Computed values

When HfSi [Fm-3m, #225] is calculated with DFT (PBEsol), the formation energy per atom is -0.6 eV per atom. As measured, HfSi (Pnma) has a formation enthalpy of -34 kcal/mol (298 K, listed as formation energy).
We ran Stillinger-Weber (force field) on Cd2HgZn3S6 [P3m1, #156] (-2% biaxial strain in the (10-10) plane) and found that its average volume per atom is 22 A^3/atom.
When cubic MgO2 (-3% uniaxial strain along [001]) is calculated with AM05 (remark: without LO-TO splitting), the highest phonon wavenumber at q = 0 (without LO–TO splitting) is 921 cm^-1.
When Mg4PbSiO8 [P3m1] is calculated with r2SCAN meta-GGA, the average volume per atom is 12 A^3/atom.
We ran r2SCAN meta-GGA on Ga2AlP2Sb [I-4m2, #119] and found that its effective mass of electrons is 0.14 m₀.
When SrNi2Si2N [I4/mmm, #139] (+3% uniaxial strain along [100], other dimensions held) is calculated with HSE06 hybrid DFT (remark: without LO-TO splitting), the highest phonon wavenumber at q = 0 (without LO–TO splitting) is 921 cm^-1.
When TiTaWRh [F-43m, #216] is calculated with r2SCAN meta-GGA (remark: doubtful), the D(E) averaged from about 0.2 eV below to about 0.2 eV above EF is 0.301 states/eV per atom.
We ran r2SCAN meta-GGA on HfZn3 [P4/mmm] and found that its average volume per atom is 16 A^3/atom.
When Ta2WO8 [Cm, #8] (+1.5% biaxial strain in the (001) plane) is calculated with HSE06 hybrid DFT (remark: without LO-TO splitting), the highest phonon wavenumber at q = 0 (without LO–TO splitting) is 960 cm^-1.
We ran DFT-LDA on WVC2 [R-3m] (on the lattice of WTiC2) and found that its D(E) averaged from about 0.2 eV below to about 0.2 eV above EF is 0.580 states/eV per atom and its average Fermi velocity is 5.244 10⁵ m/s.
When KTlH2F4 [I422, #97] is calculated with HSE06 hybrid DFT, the calculated band-gap energy is 5.9 eV.
We ran DFT (PBEsol) on Zn2GeSiSbP3 [P1] and found that its formation energy per atom is -0.2 eV per atom.
When Ruddlesden-Popper K3Zn2F7 (+1.6% biaxial strain in the (100) plane) is calculated with PET-MAD-S 1.6 (machine-learned potential), the average volume per atom is 15 A^3/atom. In experiments on unstrained K3Zn2F7 (I4/mmm), the volume is 14.60 Å³/atom (diffraction).
When BaPdSnSi2 [I4mm] is calculated with rev-vdW-DF2, the formation energy per atom is -0.4 eV per atom.
We ran HISS on In2GaAsPSb [Cm, #8] (+1.12% shear strain between [100] and [010]) and found that its calculated minimum direct energy gap is 0.883 eV, its total energy per atom referenced to zero strain is 0.327 meV/atom and its shear stress is 0.328 GPa.
When LiSrCuCl6 [P312, #149] is calculated with r2SCAN+D4, the formation energy per atom is -1.6 eV per atom.